DFT results

(110)-oriented Mg₂AuAg surface in Fm3̄m, t_film = 4.6 Å | r2SCAN+SOC (remark: doubtful: it includes the strain energy of another functional's geometry) | γ_surf 0.93 J/m²
(112̄0)-oriented SrSbAsO₆ surface in P312, t_film = 5.1 Å | HSE06 hybrid DFT | computed min. direct gap 4.562 eV
Sc3Sb2S in P-3m1, (11-20) surface, 3.9 Å film | HSE06 hybrid DFT | computed Eg 0.00 eV
Li₂MgGeS₄ in I4̄, Al dopant on a Ge site, 1/5 substitution | r2SCAN meta-GGA | a-axis lattice constant 5.629 Å | unit cell dimension c 10.58 Å | avg. dopant–NN distance (4 neighbors) 2.247 Å | change in average atomic volume 0.238 %
CoPTe in P21/c, (010) surface, 11.5 Å film | BLYP (remark: doubtful: it includes the strain energy of another functional's geometry) | γ_surf 0.55 J/m²
cinnabar cadmium(II) telluride in P3₁21 | sX-LDA | computed max. energy gap near EF 0.738 eV | computed gap between the highest occupied and lowest unoccupied levels 0.738 eV [measured: CdTe (sphalerite, F-43m): band gap 1.5 eV (at Γ)]
La₅Si₂O₁₂ in C2/m | DFT (PBEsol) | formation enthalpy -3.15 eV/atom
Pd₂AuBi, (110)-oriented slab, ca. 9 Å thick | DFT-LDA (remark: doubtful) | electronic density of states near the Fermi level (within about 0.2 eV) 0.453 states/eV per atom
FeCoNiB₃ in Cm, neutral Ni vacancy (site 1 of 2), 36-atom simulation cell | r2SCAN meta-GGA | average nearest-neighbor outward relaxation at the defect site -0.014 Å | maximum host-atom displacement 0.059 Å
bismuthinite (Bi2S3) in Pnma | HSE06+D3 | computed Eg 2.11 eV [measured: band gap 1.3 eV (orthorhombic)]
Se₃S in P1 | rev-vdW-DF2 | conduction-band effective mass 0.77 m0
(100)-oriented Sr₅N₂Se₂ surface in C2/m, t_film = 11.5 Å | HSE06 hybrid DFT | γ_surf 0.37 J/m²
(100)-oriented Ti₂Si surface in I4/mcm, t_film = 15.2 Å | DFT (PBEsol) | electronic density of states near the Fermi level (within about 0.2 eV) 0.729 states/eV per atom
Cu₂HgSnS₂Te₂ in C2, neutral Hg vacancy, 32-atom simulation cell | DFT (PBEsol) | electronic density of states near the Fermi level (within about 0.4 eV) 0.381 states/eV per atom
BaMg₂Au in R3m, Cd dopant on an Au site, 1/8 substitution | r2SCAN+D3(BJ)-ATM (remark: doubtful) | ΔE_sub 1.24 eV
Rb2NiCl5 in I4mm, Ba substituting for Rb, 1 in 8 | PBEsol+DMFT | largest long-lived d-shell local moment in the paramagnetic state 1.572 μ_B | max. d-shell μ_inst 1.716 μ_B
BaSn2O3 in Pca21 | DFT (PBEsol) | computed max. energy gap near EF 1.386 eV | computed gap between the highest occupied and lowest unoccupied levels 1.386 eV
(110)-oriented Hf₂TiNi surface in P4/mmm, t_film = 4.4 Å | DFT-LDA (remark: doubtful: it includes the strain energy of another functional's geometry) | γ_surf 2.01 J/m²
tavorite-type FeSO₄F in C2/c | HLE16 (remark: not the ground state) | largest local spin magnetic moment μ_spin 4.113 μ_B [measured: ordered moment 4.32 μB (for Fe, 2 K, neutron powder diffraction)]
FeCo2 in C2/m, (110) surface, 6.8 Å film | PET-OMat-S (machine-learned potential) | γ_surf 2.47 J/m²
IrPt11Ag4 in Ama2, far pair | PET-OMat-S (machine-learned potential) | defect–defect interaction energy (negative if attractive) -0.006 eV
TaWC₂ in P6̄m2 | r2SCAN+SOC | electronic density of states near the Fermi level (within about 0.2 eV) 0.439 states/eV per atom
(100)-oriented Y₅Bi₄Se surface in I4/m, t_film = 19.4 Å | HSE06 hybrid DFT (remark: doubtful) | electronic density of states near the Fermi level (within about 0.2 eV) 0.270 states/eV per atom
Nb₁₄VPt in P4/mmm, Mo dopant on a Nb site (site 1 of 5), 1/28 substitution | r2SCAN meta-GGA | ΔE_sub -0.23 eV
MgMoRh2 in P4/mmm, In substituting for Mg, 1 in 8 | HSE06 hybrid DFT | electronic density of states near the Fermi level (within about 0.4 eV) 0.492 states/eV per atom
NiSiP2 in P-4m2, neutral P-on-Ni antisite, 32-atom cell | r2SCAN+rVV10 | electronic density of states near the Fermi level (within about 0.4 eV) 0.323 states/eV per atom
(100)-oriented LaAg₂Al₂ surface in P4/nmm, t_film = 11.0 Å | HSE06 hybrid DFT | computed Eg 0.00 eV
Mo2VReS8 in Cm | HSE06+D3(BJ) | electronic density of states near the Fermi level (within about 0.4 eV) 0.252 states/eV per atom
CoAg2Cu3 in P-3m1, (10-10) surface, 9.2 Å film | DFT (PBEsol) | magnetic moment 0.28 μB per atom
alabandite (manganous sulfide) | DFT (PBEsol) | atomic volume 15.0 Å³/atom [measured: volume 17.82 Å³/atom (diffraction)]
CsNa₂CuO₂ in I4/mmm, neutral Na vacancy, 30-atom simulation cell, with respect to the elemental phases | r2SCAN+D4 | energy of formation 2.06 eV
(110)-oriented SrCaAg surface in I4mm, t_film = 10.7 Å | N12-SX (remark: doubtful: it includes the strain energy of another functional's geometry) | γ_surf 0.54 J/m²